Simulation summary

crystal; symmetry; system; lab value; theory; remark; result
TaZrS4; P2/m; neutral Ta-on-Zr antisite, 24-atom cell, from the pure elements; -; LDA; doubtful: it includes the strain energy of another functional's geometry; defect formation energy 1.80 eV
magnesium lanthanum titanium oxide MgLa2TiO6; P21/c; (010) facet, 8.4 Å thick film; -; GGA-PBE; -; ionization potential 5.83 eV
scandium oxide Sc2O3; R-3c; (0001) facet, 4.8 Å thick film; -; GGA-PBE; -; electron affinity 1.56 eV
C15 ZrV2; Fd-3m; -; volume = 17.01 Å³/atom (diffraction); PET-OMat-S (machine-learned potential); -; volume 16.5 Å³ per atom
Heusler Cu2InLu; -; -; -; GGA-PBE; -; density of states within about 0.4 eV of the Fermi level 0.351 states/eV per atom
cobalt boride CoB4; Pnnm; (010) facet, 10.6 Å thick film; -; GGA-PBEsol; -; surface energy 3.57 J/m²
BiMnSbTe4; R3m; isolated sheet, 1 ML; -; LDA; -; largest spin moment on one atom 4.540 μB
ordered Sc0.4In0.2Al0.4N; Imm2; -; -; r²SCAN; doubtful: it includes the strain energy of another functional's geometry; energy of formation -1.35 eV per atom
tin lead silicide Sn2PbSi; P21/m; Sb_{Pb} center, substituted fraction x = 1/8; -; r2SCAN+SOC; -; density of states within about 0.4 eV of the Fermi level 0.158 states/eV per atom
ordered Ga0.6Al0.4P0.2As0.8; Cm; -; -; GGA-PBE; -; volume 23.1 Å³ per atom
CSi; P3m1; N_{C} center (site 1 of 5), substituted fraction x = 1/20; -; GGA-PBE; doubtful; "net spin moment of the cell 0.152 μB; largest spin moment on one atom 0.005 μB"
hafnium tin oxide HfSnO4; P21/m; (010) facet, 5.2 Å thick film; -; GGA-PBEsol; -; electron affinity 4.64 eV
(010)-oriented ordered Ga0.5Al0.5P0.75As0.25 surface; Cm; 3.9 Å thick film; -; GGA-PBE; -; calculated smallest direct gap 2.090 eV
BaSrTiHfO6; I-4; -; -; GGA-PBEsol; -; highest zone-centre vibration of the computed cell 810.9 cm⁻¹
(10-10)-oriented wurtzite SZn surface; -; 10.0 Å thick film; bulk SZn (2H, P63mc): band gap = 3.91 eV (2 K, gap at Gamma); GGA-PBEsol; -; calculated band gap 2.14 eV
bismuth tantalum telluride BiTaTe4; Pmn21; (100) facet, 3.9 Å thick film; -; GGA-PBEsol; -; electron affinity 3.71 eV
hafnium zirconium sulfide Hf2ZrS6; C2/m; -; -; RPBE; -; hole mass (harmonic mean over directions) 0.657 m_e
beryllium copper oxide Be3CuO4; Amm2; Cl_{O} center (next to 4 Be), substituted fraction x = 1/16; -; GGA-PBE; -; substitution energy 1.81 eV
ordered Sc0.6Al0.4N; Immm; -; -; PET-OMat-S+D3(BJ) (machine-learned potential); -; lowest optical phonon at the zone centre (negative if imaginary) 93.40 cm⁻¹
S2Se2TaW; P3m1; -; -; optB88-vdW; -; density of states within about 0.4 eV of the Fermi level 0.368 states/eV per atom
(0001)-oriented alpha-Fe2O3 surface; R-3c; 8.8 Å thick film; work function = 5.4 eV (α, single crystal, (0001) face, polished and annealed); LDA; doubtful; work function 3.99 eV
ordered Mg0.5Zn1.5SnO4; R-3m; -; -; GGA-PBE; -; bulk modulus 147 GPa
zinc-blende GaP; F-43m; (110) surface, 9.6 Å film; electron affinity = 3.45 eV (single crystal, (110) face, cleaved surface, approximate preliminary value, photoemission); r²SCAN; -; electron affinity 4.38 eV
MoNbS3Se; P3m1; -; -; LDA; doubtful; density of states within about 0.4 eV of the Fermi level 0.387 states/eV per atom
AgP2S6Sc; P-31c; isolated sheet, 1 ML; -; r2SCAN+D3(BJ); -; cleavage energy 0.29 J/m²
FeB4; Pnnm; (010) surface, 5.3 Å film; -; GGA-PBEsol; -; surface energy 4.04 J/m²
NaPb3; Pm-3m; -; -; GGA-PBE; -; density of states within about 0.2 eV of the Fermi level 0.503 states/eV per atom
(010)-oriented ordered PtGe0.5Si0.5 surface; P21/m; 5.5 Å thick film; -; MACE-MPA-0 (machine-learned potential); -; surface energy 1.20 J/m²
γ-MoNi3; -; -; -; PET-OMat-S (machine-learned potential); -; energy of formation -0.10 eV per atom
C2HfSi; R3m; Ga_{Si} center, substituted fraction x = 1/7; -; revTPSS; doubtful: it includes the strain energy of another functional's geometry; substitution energy 1.59 eV
scheelite-type GeHfO4; -; neutral V_{Ge} center, 24 atoms per supercell; -; r2SCAN+D3(BJ); -; "calculated widest gap near the Fermi level 3.316 eV; calculated gap between filled and empty levels 1.148 eV"
MnFe2Co; Imma; -; -; GGA-PBEsol; -; "density of states within about 0.4 eV of the Fermi level 1.014 states/eV per atom; spin polarisation near the Fermi level 39.88 %; largest spin moment on one atom 2.482 μB; energy of mixing from MnFe3 and MnCo3 in the P4/mmm structure -25.54 meV/atom"